PbYPSe(110) surface [P4/mmm], 5.9-Å-thick slab | PBE | calculated minimum direct band gap 0.828 eV
Sc2TaNbO8 [Immm] | PBEsol | calculated minimum direct band gap 2.312 eV
LaTiTaO6 [P312], (11-20) surface, 7.9 Å film | PBE | calculated minimum direct band gap 2.772 eV
BiSbSe3 [R3m], 2D sheet, layer count 2 | HSE06 | calculated minimum direct band gap 0.745 eV
alpha-SnS(010) surface, 4.0-Å-thick slab | PBE | calculated minimum direct band gap 1.390 eV; vs experiment: bulk SnS (orthorhombic, Pnma): smallest direct gap = 1.3 eV (bulk)
rock-salt ZnO(110) surface [Fm-3m], 6.1-Å-thick slab | PW91 (remark: doubtful: the gap is so narrow that the bands may be crossed or inverted) | calculated minimum direct band gap 0.059 eV; vs experiment: bulk ZnO (wurtzite, P63mc): band gap = 3.37 eV
In6TeSe2S3 [Cm] | HSE06 | calculated minimum direct band gap 1.141 eV
orthorhombic MgSiN2(100) surface, 10.6-Å-thick slab | PBE0@PBE | calculated minimum direct band gap 4.262 eV; vs experiment: MgSiN2 (Pna21): smallest direct gap = 6.35 eV (film, optical transmittance)
ZrSiC2(10-10) surface [P63mc], 8.5-Å-thick slab | LDA | calculated minimum direct band gap 0.493 eV
Sn2Ge2SSe3 [Pm], 2D sheet, 1 ML | LDA | calculated minimum direct band gap 0.990 eV
B1 NaF(001) surface, 6.9-Å-thick slab | HSE06@PBE | calculated minimum direct band gap 7.676 eV; vs experiment: bulk NaF (Fm-3m): band gap = 11.5 eV (approximate)
PtSeTe [P3m1], 2D sheet, 1 ML | PBE | calculated minimum direct band gap 1.311 eV
zinc-blende SnC(110) surface, 10.7-Å-thick slab passivated with hydrogen | WC | calculated minimum direct band gap 1.803 eV
TaNbMo2O11 [R3m] | HSE06@PBE | calculated minimum direct band gap 4.185 eV
wurtzite CdTe(10-10) surface, 11.9-Å-thick slab | RPBE+D3 | calculated minimum direct band gap 1.389 eV; vs experiment: CdTe (P63mc): band gap = 1.47 eV (film, UV-Vis absorption)
wurtzite ZnS(10-10) surface, 13.1-Å-thick slab | HSE06@PBE | calculated minimum direct band gap 3.426 eV; vs experiment: bulk ZnS (2H, P63mc): band gap = 3.91 eV (2 K, gap at Gamma)
Zn2SSe [R3m], (11-20) surface, 5.8 Å film | PBE | calculated minimum direct band gap 2.407 eV
SiGe [R-3m] | WC | calculated minimum direct band gap 0.983 eV
tungsten molybdenum selenide (WMoSe4) [C2/m], 2D sheet, 1 ML | vdW-DF-C09 | calculated minimum direct band gap 1.533 eV; vs experiment: bulk WMoSe4 (alloy, P63/mmc): smallest direct gap = 1.56 eV (optical absorption at room temperature)
CuPt-ordered In2SbAs(11-20) surface, 4.4-Å-thick slab | HSE06 | calculated minimum direct band gap 2.147 eV; vs experiment: InAs0.50Sb0.50 (alloy, zinc blende, F-43m): band gap = 0.11 eV (film, 5 K, magneto-infrared transmission)
Ge2SSe [Pmc21], 2D sheet, layer count 2 | HSE06@PBE | calculated minimum direct band gap 1.717 eV; vs experiment: bulk Ge2SSe (alloy, Pnma): smallest direct gap = 1.38 eV (polarised absorption and photoreflectance)
cadmium zinc selenide (CdZnSe2) [R3m], (11-20) facet, 12.6-Å-thick slab | HSE06@PBE | calculated minimum direct band gap 2.103 eV; vs experiment: bulk CdZnSe2 (alloy, F-43m): band gap = 2.1 eV (experimental value quoted from Adachi's 2009 compilation)
SrBaNF(11-20) surface [R3m], 7.7-Å-thick slab | PBEsol | calculated minimum direct band gap 0.740 eV
GaAl4P4As [Cm], (010) surface, 7.9 Å film | HSE06@PBE | calculated minimum direct band gap 2.278 eV